| Crystal | Space group | Case | experiment | Method | Remark | Volume [Å³ per atom] |
|---|---|---|---|---|---|---|
| CoZrNi2Si4 | Pmm2 | - | - | PET-OMat-S (machine-learned potential) | doubtful: it relaxed to a cell whose proportions differ from the given one's by over 8% | 13.1 |
| Zr3TaNb8 intermetallic | #160 | (10-10)-plane biaxial strain: -0.5% | - | HSE06 | - | 19.5 |
| NbMo | Pm-3m | -3% uniaxial strain along [110] | - | optB88-vdW | - | 16.8 |
| RbK2Yb3S6 | C2/m | - | - | PBEsol | - | 25.0 |
| α-quartz SiO2 | - | - | volume = 12.62 Å³/atom (diffraction) | CHGNet 0.3.0 (machine-learned potential) | - | 13.8 |
| Fe5Pt4Ni intermetallic | #47 | - | - | LDA | - | 12.5 |
| Cr6FeCo5 intermetallic | #71 | - | - | PET-OMat-S (machine-learned potential) | - | 11.5 |
| Ir4As4Te3Se | #146 | - | - | HSE06 | - | 19.1 |
| La4Ag3Au | P4/mmm | at 2 GPa | - | PBEsol | - | 25.4 |
| ordered NiGe0.5Si0.5 | #26 | under uniaxial strain of -0.8% in the [100] direction | - | PET-OMat-S (machine-learned potential) | - | 12.9 |
| lanthanum selenide La4Se3 | #166 | - | - | vdW-DF | - | 32.8 |
| Pt3SSe3Te2 | #8 | (001)-plane biaxial strain: +2% | - | PET-OMat-S (machine-learned potential) | - | 23.2 |
| Cs2HfBr5I | I4mm | - | - | r²SCAN | - | 38.4 |
| NiAl4 intermetallic | #87 | - | - | PET-OMat-S (machine-learned potential) | - | 14.6 |
| HfZr4Zn intermetallic | #123 | (100)-plane biaxial strain: -1.5% | - | r²SCAN | - | 21.3 |
| lanthanum scandium aluminum oxide La2ScAlO6 | #12 | - | - | CAM-B3LYP | - | 12.1 |
| C17H13F3O5S | #2 | at p = 1 GPa | C17H13F3O5S (P-1) at ambient pressure: volume = 10.85 Å³/atom (273 K, diffraction) | CHGNet 0.3.0+D3(BJ) (machine-learned potential) | - | 8.9 |
| ZrPd5In intermetallic | #123 | - | - | r²SCAN | - | 17.4 |
| NiAu2InBi intermetallic | #156 | - | - | HISS | - | 22.5 |
| V3BC3 | #44 | - | - | PBEsol | - | 7.8 |
| O3-NaScO2 | R-3m | - | volume = 11.77 Å³/atom (diffraction) | TPSS | - | 11.9 |
| Rb2SCl4 | #139 | - | - | rSCAN | - | 32.4 |
| Sc4NiPd2Zn intermetallic | #166 | - | - | HSE06 | - | 17.7 |
| C2H6IAs | #61 | - | - | rVV10 | - | 13.8 |